DFT results

- LaAl2Ge2 in P-3m1: PBEsol V/N 22.0 Å³/atom [experiment: volume 22.43 Å³/atom (diffraction)]
- Sr2AlTaO6 in R-3: vdW-DF3-opt2 V/N 11.9 Å³/atom
- BaPd in R-3m: r2SCAN V/N 38.7 Å³/atom
- Au$_{2}$AgSn in Pm: PBEsol V/N 19.1 Å³/atom
- ordered AlP$_{0.5}$As$_{0.375}$Sb$_{0.125}$ in P3m1, -0.75% [11-20] uniaxial strain: r2SCAN V/N 22.3 Å³/atom
- Nb$_{6}$Cu$_{3}$Ag in Amm2: r2SCAN V/N 16.2 Å³/atom
- ordered Hf$_{0.5}$Zr$_{0.5}$SiAs in P4mm: SevenNet-l3i5 (machine-learned potential) V/N 17.9 Å³/atom
- AuF2 in Cmce, +2% uniaxial strain along [001]: r2SCAN+D3(BJ) V/N 15.2 Å³/atom
- CdScSbTe in R3m: LDA V/N 33.6 Å³/atom
- In4P3Sb in Amm2: WC V/N 27.4 Å³/atom
- TaSiC$_{2}$ in P6$_{3}$mc: SCAN V/N 12.2 Å³/atom
- Sc$_{2}$Pd$_{4}$ZnGa in P4/mmm: r2SCAN V/N 15.8 Å³/atom